Computed values

rock-salt ZrN (110) surface (Fm-3m, no. 225), thickness t = 6.5 Å by PBEsol -> electronic density of states near the Fermi level (within about 0.2 eV) 0.465 states/eV per atom
Pb3Si2C (I-4m2), (100) surface, 6.2 Å film by LDA -> electron work function 4.24 eV
TiCoNi2Al2 (11-20) surface (P3m1, no. 156), thickness t = 6.2 Å by SevenNet-0 (machine-learned potential) -> surface formation energy 1.54 J m-2
MnZn (110) surface (Pm-3m, no. 221), thickness t = 8.3 Å by PBEsol -> surface formation energy 1.86 J m-2
hcp Al (10-10) surface (P63/mmc, no. 194), thickness t = 9.8 Å by PBEsol -> electron work function 4.06 eV [measured: Al (Fm-3m): work function 4.2 eV (approximate)]
HfZr3Al12 (Amm2, no. 38) by MACE-MPA-0 (machine-learned potential) -> mean atomic volume 17.1 Å^3/atom
Mg2In (P-62m, no. 189), Au(Mg) (12-fold site), doped with 16.7% gold by PBEsol -> electronic density of states near the Fermi level (within about 0.4 eV) 0.368 states/eV per atom
Ge3Si3N8 (C2, no. 5), V(Ge)^0 (site 2 of 2), supercell of 28 atoms by PBEsol (remark: doubtful) -> maximum site-projected spin moment 0.459 μB
stishovite (SiO2) (P42/mnm), (100) surface, 8.5 Å film by PBE -> average nearest-neighbor distance ⟨d_NN⟩ 1.744 angstrom, slab thickness between the outermost nuclei 8.152 angstrom, shortest interatomic distance 1.700 angstrom
Sc3Y2AlN6 (C2, no. 5) by PBE (remark: doubtful) -> average electron effective mass 0.31 m0
hexagonal FeSe (P63/mmc, no. 194) by MACE-MPA-0 (machine-learned potential) -> mean atomic volume 16.0 Å^3/atom [measured: volume 17.06 Å³/atom (diffraction)]
TaNbN2 (P-6m2, no. 187), V(N)^0, 36-atom supercell, referenced to the pure elements by PBEsol -> formation enthalpy 3.07 eV